First-principles data

Crystal	Symmetry	measured	Theory	Mean atomic volume [Å³/atom]
CuAuAs2Te2	Cc	-	r²SCAN	25
CdSiP2	Pca21	-	HSEsol	21
Na2PbNiO4	C2/c, monoclinic	-	r²SCAN+U	12
BeSiP2	P-4m2, tetragonal	-	r²SCAN	17
Pd3Au2Cd	P4/nmm, tetragonal	-	r²SCAN	16
In2Al2SnTe4	C2, monoclinic	-	r²SCAN+rVV10	33
Mg3B4F2	P-3m1	-	vdW-DF3-opt2	10
Mg2InB2	R-3m, rhombohedral	-	r²SCAN	14
huanzalaite (MgWO4)	-	volume 10.98 Å³/atom (diffraction)	r²SCAN+U	11
(SF3)(BF4)	Cc, monoclinic	(SF3)(BF4) (Pnma): volume 13.77 Å³/atom (diffraction)	HSE06+D3	15
MnBeB3	P2/m, monoclinic	-	GGA-PBEsol	8
Mg11Cu2Sb8	P-1, triclinic	-	r²SCAN	27
Ga2GeSe	R3m	-	HSE	24
Mg3B2O2	R-3m, rhombohedral	-	rev-vdW-DF2	10
Sc2NiCu	Fm-3m, cubic	-	r²SCAN	16
K4Hf2(O2)F10	C2/m, monoclinic	-	r²SCAN0	15